ZrAlB4 (space group Pmmm, No. 47), 1/1 SL by HSE06 => calculated band gap 0.00 eV
monoclinic Cu2GeS3 (space group Cc), +1.6% uniaxial strain along [001], other dimensions held by HSE06 => calculated band gap 1.15 eV [measured: unstrained Cu2GeS3 (Cc): band gap 1.59 eV (exciton photoluminescence)]
Hf2SnSe6 (space group P-3m1), +1% biaxial strain in the (0001) plane by r²SCAN+D3(BJ) => calculated band gap 0.75 eV
Cu2IrMg (space group P4/mmm, No. 123) by HSE06 => calculated band gap 0.00 eV
NiAl4 (space group R-3m), on the lattice of AgAl4 by r²SCAN => calculated band gap 0.00 eV
GaSeCl (space group P21/m), on the lattice of GaSCl by DD-PBE0 => calculated band gap 3.71 eV
Sr2RhGaN (space group P4/mmm, No. 123) by PBEsol => calculated band gap 0.00 eV
Si6CSn3Ge2 (space group C2, No. 5) by r²SCAN => calculated band gap 0.00 eV
Ti5Ru (space group Cmmm, No. 65), +3% uniaxial strain parallel to [100] by HSE06 => calculated band gap 0.00 eV
ZnGeP2 (space group P-4m2, No. 115), +3% biaxial strain in (001), no Poisson relaxation by mBJ => calculated band gap 0.75 eV [measured: unstrained ZnGeP2 (chalcopyrite, I-42d): band gap 2.2 eV (0 K, direct)]
HfZrPt2Ga4 (space group Amm2, No. 38), at 8 GPa by r²SCAN+rVV10 => calculated band gap 0.00 eV
CsHO (space group Cmc2_1, No. 36), (001) in-plane biaxial strain of +3% by GW (G0W0 from PBE) => calculated band gap 5.77 eV